## orthorhombic Fe3B
r2SCAN meta-GGA results
V/N: 9.9 Å³ per atom

## Ba6Ge5N2 in Pmmn
r2SCAN meta-GGA results
V/N: 29.5 Å³ per atom

## Ba8Nb7O24 in P-3m1, No. 164
r2SCAN meta-GGA results
V/N: 14.2 Å³ per atom

## YRhSb in Pnma, no spin
r2SCAN meta-GGA results
V/N: 21.2 Å³ per atom

## LaPt4Ga6 in P-6m2
r2SCAN+rVV10 results
V/N: 17.1 Å³ per atom

## NbRhGe in Pnma, No. 62
r2SCAN meta-GGA results
V/N: 15.4 Å³ per atom

## Ca23MnHf4O32 in Cmmm, No. 65
r2SCAN0 results
V/N: 14.2 Å³ per atom

## Y2Cu3Si in P21/m
r2SCAN meta-GGA results
V/N: 17.9 Å³ per atom

## Cs8Au8OsI15Br8 in Cm, No. 8
r2SCAN+rVV10 results
V/N: 38.9 Å³ per atom

## CaO2 in I4/mmm, No. 139
HSE06 hybrid DFT results
V/N: 12.2 Å³ per atom

## NaYMo2O8 in I-4, No. 82
r2SCAN meta-GGA results
V/N: 12.6 Å³ per atom

## InAsSe in Pnma, No. 62
r2SCAN meta-GGA results
V/N: 28.3 Å³ per atom

## ordered Hg0.25Cd0.75O in Pmn21, No. 31
r2SCAN meta-GGA results
V/N: 16.6 Å³ per atom

## AgI in F-43m, No. 216
r2SCAN+rVV10 results
V/N: 34.9 Å³ per atom
measured: volume 34.31 Å³/atom (diffraction)

## GdAuAl2 in Cmcm, No. 63
r2SCAN meta-GGA results
V/N: 19.6 Å³ per atom

## BaAg5 in P6/mmm, No. 191
r2SCAN+rVV10 results
V/N: 22.1 Å³ per atom
measured: volume 22.42 Å³/atom (diffraction)

## LuCuSi in P63/mmc
r2SCAN meta-GGA results
V/N: 17.4 Å³ per atom
measured: volume 17.33 Å³/atom (diffraction)

## Zn5TeSe4 in I-4
DFT-LDA results
V/N: 22.6 Å³ per atom

## Au2TlBi2 in P4/nmm, No. 129
r2SCAN+rVV10 results
V/N: 27.6 Å³ per atom

## Rb2Zn3S4 in Ibam, No. 72
HSE06 hybrid DFT results
V/N: 24.6 Å³ per atom

## Cu2Ni3Se8 in C2/m, No. 12
r2SCAN+rVV10 results
V/N: 18.2 Å³ per atom

## NbWSeS3 in Pm, No. 6
r2SCAN+D4 results
V/N: 19.6 Å³ per atom

## wurtzite-stannite Ag2HgSnSe4
DFT (PBEsol) results
V/N: 27.3 Å³ per atom
measured: volume 27.13 Å³/atom (diffraction)

## Ni6CuAl in P4/mmm, No. 123
r2SCAN meta-GGA results
V/N: 10.8 Å³ per atom

## Mg7RuBe8Si16P32 in P1, No. 1
HSEsol results
V/N: 18.2 Å³ per atom

## Cu2HgSnSe2S2 in C2, No. 5
r2SCAN+rVV10 results
V/N: 22.6 Å³ per atom

## Sc5Ge3 in P63/mcm, No. 193
DFT (PBEsol) results
V/N: 19.6 Å³ per atom

## Mg24Ni7VO32 in Pm-3m
r2SCAN+U results
V/N: 9.3 Å³ per atom

## Ti2CuSb3 in P-4m2, No. 115
r2SCAN+rVV10 results
V/N: 19.5 Å³ per atom
measured: volume 22.18 Å³/atom (diffraction)

## Hf4CN3 in R-3m, No. 166
r2SCAN+rVV10 results
V/N: 11.8 Å³ per atom

## YMnIr in Pnma, No. 62
r2SCAN+rVV10 results
V/N: 19.1 Å³ per atom

## In2AlP3 in I-4m2, No. 119
r2SCAN meta-GGA results
V/N: 23.9 Å³ per atom